Simulation summary

barium selenide [Fm$\bar{3}$m], lattice fixed to that of PbSe | B3LYP | computed minimum direct band gap 2.709 eV; vs measured: unstrained BaSe (phase not stated): smallest direct gap 3.66 eV (2 K, at X)
CaMgGe (calcium magnesium germanide) [F$\bar{4}$3m] | r2SCAN | computed minimum direct band gap 1.484 eV
wurtzite zinc sulfide | M06-SX | computed minimum direct band gap 3.581 eV; vs measured: band gap 3.91 eV (2H, 2 K, gap at Gamma)
LuYO3 [P21/m], on the lattice of LaYO3 | r2SCAN | computed minimum direct band gap 3.393 eV
Al$_{4}$ZnSb$_{4}$S [R3m], strained +2.25% in shear between [0001] and [1$\bar{1}$00] | HSE06 | computed minimum direct band gap 1.083 eV | strain energy per atom 1.194 meV/atom | tangential stress 0.609 GPa
CaWO4 [I41/a], +1.12% shear strain between [110] and [001] | LDA | computed minimum direct band gap 4.036 eV
LaNbO4 [F-43m] | HSE06 | computed minimum direct band gap 5.968 eV; vs measured: LaNbO4 (C2/c): optical gap 4.35 eV (from a fit that allows for excitons, at an unstated temperature, by diffuse reflectance, on a powder)
Mg$_{3}$SSe$_{2}$ [Immm], at p = 2.5 GPa | PBEsol | computed minimum direct band gap 2.027 eV